compound	space group	system	expt.	theory	remark	conduction-band effective mass [m0]
monoclinic ordered W$_{0.5}$Mo$_{0.5}$S$_{1.5}$Se$_{0.5}$	Cm, #8	+3% (100) biaxial strain	-	GFN1-xTB (tight binding)	-	0.68
monoclinic ordered Sn$_{1.5}$Ge$_{0.5}$SiN$_4$	Pm, #6	(001) plane strained biaxially by +3%, remaining dimensions unchanged	-	DFT-PBEsol	-	0.21
TiZrO4	R-3m	at 6 GPa	-	DFT-PBE	-	0.96
rhombohedral ordered PbHf$_{0.5}$Ti$_{0.5}$O$_3$	R3m, #160	-	-	SCAN	-	1.30
Si2O3H2	R-3	+2.4% uniaxial strain along [0001]	-	rev-vdW-DF2	-	1.48
orthorhombic ordered Na$_{0.5}$Li$_{0.5}$HS	Pccm, #49	-	-	DFT-PBE	-	0.44
spinel manganese gallate	-	-	-	DFT-PBE	-	0.26
cubic LaAlO3	Pm-3m	+1.5% biaxial strain in the (111) plane	-	DFT-PBEsol	-	0.57
alpha-quartz germanium dioxide	-	-	-	WC	-	0.40
monoclinic WCr$_3$O$_{12}$	Pm, #6	-	-	rVV10	-	1.83
trigonal ordered Sn$_{0.5}$Si$_{0.5}$C	P3m1, #156	cell parameters taken from PbSiC$_2$	-	DFT-PBEsol	-	0.33
monoclinic ordered In$_{0.5}$Al$_{1.5}$Se$_3$	Cm, #8	-	-	DFT-PBEsol	-	0.14
wurtzite gallium nitride	P6$_3$mc, #186	-1% (0001) biaxial strain	unstrained GaN (wurtzite, P63mc): electron mass = 0.2 m_e	AM05	-	0.17
trigonal Cs$_3$BiSbCl$_9$	P3m1, #156	-	-	DFT-PBE	-	1.07
tetragonal Ba$_4$PbSn$_5$O$_{15}$	P4/mmm, #123	+6.75% shear deformation between [100] and [001]	-	DFT-PBE	-	0.17
monoclinic Ag$_6$GeCrS$_8$	Pm, #6	-	-	r2SCAN+rVV10	doubtful: the gap is so narrow that the bands may be inverted	1.19